First-principles data

Q: What does r²SCAN give for Mg₃BiPAs₂ (space group No. 187)?
A: The formation energy per atom is -0.3 eV per atom.

Task: estimate the GFN1-xTB (tight binding) result for Al₂PAs (space group No. 160).
Answer: bulk modulus K 69 GPa

Q: What does PET-OMat-S (machine-learned potential) give for CaB2SnO6 (space group R-3) (at 3 GPa)?
A: The volume is 11 Å3/atom.
Experiment gives CaB2SnO6 (R-3) at ambient pressure a volume of 10.96 Å³/atom (diffraction).

Q: What does MACE-MPA-0 (machine-learned potential) give for Ge₃Sn₃N₈ (space group No. 6)?
A: The bulk modulus K is 126 GPa.

Q: What does LDA give for Pb₂FeCoO₆ (space group No. 225) (at 4 GPa)?
A: The net magnetization is 0.4 Bohr magnetons per atom.

Task: estimate the LDA result for beta-GaSe.
Answer: calculated lowest direct bandgap 0.849 eV
In the lab, it shows a smallest direct gap of 1.97 eV (powder, diffuse reflectance).

Task: estimate the GGA-PBEsol result for In₄PAs₃ (space group No. 115).
Answer: mass density 5.391 g/cm³, ⟨d_NN⟩ 2.607 angstrom, cell parameter a 4.270 angstrom, c lattice constant 12.08 angstrom and mean distance d_avg of the 4 nearest atoms from the In site 2.615 angstrom

Task: estimate the SevenNet-0 (machine-learned potential) result for Ag₄Cl₃Br (space group No. 123).
Answer: formation energy per atom -0.3 eV per atom

Q: What does GGA-PBEsol give for In2GaPAs2 (space group Cm) (+1% biaxial strain in the (001) plane) (remark: doubtful: the gap is so narrow that the bands may be crossed or inverted)?
A: The calculated E_gap is 0.1 eV.

Q: What does MACE-MPA-0 (machine-learned potential) give for InAl₃O₆ (space group No. 146)?
A: The bulk modulus K is 202 GPa.

Task: estimate the LDA result for a 2D sheet of SnS.
Answer: orientationally averaged effective hole mass (harmonic average) 0.157 m_0

Task: estimate the revPBE result for BaSrHf₂O₆ (space group No. 225).
Answer: calculated E_gap 3.7 eV

Task: estimate the GGA-PBEsol result for PtInGa (space group No. 216) (remark: without LO-TO splitting).
Answer: highest-frequency Γ mode without LO–TO splitting 162 1/cm

Task: estimate the GGA-PBEsol result for FeNiP (space group No. 6) ((010) biaxial strain, ε = +1%) (remark: doubtful).
Answer: average DOS within approximately ±0.2 eV of the Fermi level 0.471 states/eV per atom and near-E_F spin polarization -58.69 %

Q: What does PBE+SOC give for LuCuSn (space group No. 186)?
A: The average DOS within approximately ±0.2 eV of the Fermi level is 0.153 states/eV per atom.

Q: What does PBE+U give for double perovskite Ba₂CoMoO₆ (at 4.5 GPa)?
A: The average DOS within approximately ±0.2 eV of the Fermi level is 0.456 states/eV per atom, the near-E_F spin polarization is -100 % and the largest atomic spin magnetic moment is 2.723 μ_B.
In experiments on Ba2CoMoO6 (Fm-3m) at ambient pressure, the ordered moment is 2 μB (for Co, 4 K, neutron diffraction).

Q: What does PET-OMAD-S+D3(BJ) (machine-learned potential) give for SnPtS₄ (space group No. 164) (remark: doubtful: it relaxed to a cell whose proportions differ from the given one's by over 8%)?
A: The second-order elastic constant C44 is 29.17 GPa and the ν_H is 0.274.

Task: estimate the r²SCAN result for Hf2TiC3 (space group I4/mmm).
Answer: formation energy per atom -1.1 eV per atom

Q: What does PET-OMat-S (machine-learned potential) give for fluorite-type Al₂Cu (space group No. 225)?
A: The volume is 16 Å3/atom.
As measured, Al2Cu (I4/mcm) has a volume of 14.96 Å³/atom (diffraction).

Task: estimate the GGA-PBE result for Ti4GeSi7 (space group C2) (+1.2% uniaxial strain along [001]).
Answer: average DOS within approximately ±0.4 eV of the Fermi level 0.379 states/eV per atom, strain energy E_s 2.303 meV atom⁻¹ and uniaxial stress (+ tensile, − compressive) 4.163 GPa

Q: What does GGA-PBEsol give for WMoSi₄ (space group No. 12) ((001) biaxial strain, ε = +1%)?
A: The volume is 14 Å3/atom.

Task: estimate the HSE06@PBE result for a 2D sheet of Ba₃SnO₄ (remark: doubtful).
Answer: electron affinity 3.0 eV

Q: What does GGA-PBE give for cubic LaAlO₃ (space group No. 221) ((111) biaxial strain, ε = +1.5%)?
A: The m_e* is 0.59 m_0.

Task: estimate the LDA result for FePtPdNi (space group No. 47) ([010] axis strained uniaxially by +1%).
Answer: net magnetization 1.2 Bohr magnetons per atom

Q: What does GGA-PBEsol give for B₂NP (space group No. 156) (remark: without LO-TO splitting)?
A: The highest-frequency Γ mode without LO–TO splitting is 966 1/cm.

Task: estimate the MACE-MPA-0 (machine-learned potential) result for Mn₂Te₃ (space group No. 167) ((0001) biaxial strain, ε = -0.8%).
Answer: volume 26 Å3/atom

Q: What does GGA-PBEsol give for GdCu5 (space group P6/mmm)?
A: The average DOS within approximately ±0.2 eV of the Fermi level is 0.587 states/eV per atom and the near-E_F spin polarization is 2.63 %.

Task: estimate the mBJ result for MgLa2TiO6 (space group P21/c) (+3% uniaxial strain along [100], other dimensions held).
Answer: calculated lowest direct bandgap 3.882 eV

Task: estimate the GGA-PBE result for Na₄SiGeO₆ (space group No. 8).
Answer: volume 14 Å3/atom

Task: estimate the EAM (force field) result for Mo (space group Im-3m).
Answer: volume 16 Å3/atom
Measurements on it find a volume of 15.57 Å³/atom (diffraction).

Q: What does revTPSS give for HfZrRuN₃ (space group No. 11) (lattice parameters set to HfZrNbN₃ values) (remark: doubtful)?
A: The average DOS within approximately ±0.4 eV of the Fermi level is 0.362 states/eV per atom.

Task: estimate the GW (G0W0 from LDA) result for rock salt BaS (space group No. 225) (+2% [110] uniaxial strain, lateral dimensions fixed).
Answer: calculated lowest direct bandgap 3.641 eV
As measured, unstrained BaS (NaCl type, Fm-3m) has a smallest direct gap of 3.94 eV (single crystal, 2 K, direct gap at X point).